At the DFT (r2SCAN) level, ZnBi2Se4 in #227 shows a calculated smallest direct gap of 0.92 eV. At the DFT (r2SCAN) level, Fe2Ge in #57 shows a volume of 12.7 Å^3/atom. At the DFT (r2SCAN) level, GdVB2O6 in #148 (element: Li) shows a calculated band gap after filling with lithium of 1.44 eV. According to a fit to the RPA's screening (on r2SCAN's bands), Ba3Hf2O7 in I4/mmm has an inverse range of the dielectric screening of 1.40 Å⁻¹. According to DFT (PBE), YAs in #194 (treated as non-magnetic) has an enthalpy of formation of -1.42 eV/atom. When YAs (NaCl structure, Fm-3m) is measured, the formation enthalpy is -77.4 kcal/mol. According to r2SCAN+U, tetragonal CoBiO3 in #99 has a magnetization M of 0.00 μ_B/atom. According to spin-polarised G0W0@HSE06 (with PBE+U's spin-orbit coupling added), CrAsO4 in I41md (start: HSE06) has a fundamental gap from one-shot GW on top of HSE06 including spin–orbit effects of 2.59 eV, a conduction band edge spin splitting (HSE06+G0W0 with SOC) of 0.00 eV and an energy of the lowest unoccupied d state above the CBM (G0W0 on HSE06, with SOC) of 2.43 eV. At the DFT (r2SCAN) level, Al2AsTe in #166 shows a magnetization M of 0.00 μ_B/atom. According to rev-vdW-DF2, demicheleite-(Cl) (BiSCl) has an enthalpy of formation of -0.77 eV/atom. When BiSCl (Pnma) is measured, the formation enthalpy is -207.5 kJ/mol (powder, 298 K, decomposition pressure measurements). According to r2SCAN+rVV10, Cr3SeBr7 in #156 has a largest atomic magnetic moment of 2.89 Bohr magnetons, a magnetization of 0.38 T and an energy of the lowest non-ferromagnetic order relative to the ferromagnetic state of 2 meV per magnetic atom. According to PBEsol+DMFT at 600 K with J = 0.88 eV, paramagnetic, TaRuNa2O6 in #14 (j: 0.88, double counting: following, kelvin: 600) has an energy gap from paramagnetic DMFT of 0.8 eV, a maximum persistent local magnetic moment along one axis in the paramagnetic state (DMFT) of 2.4 Bohr magnetons and a largest instantaneous local magnetic moment along one axis from DMFT of 2.70 Bohr magnetons. According to DFT (r2SCAN), Au3Ca5 in #140 has a calculated electronic band gap of 0.00 eV.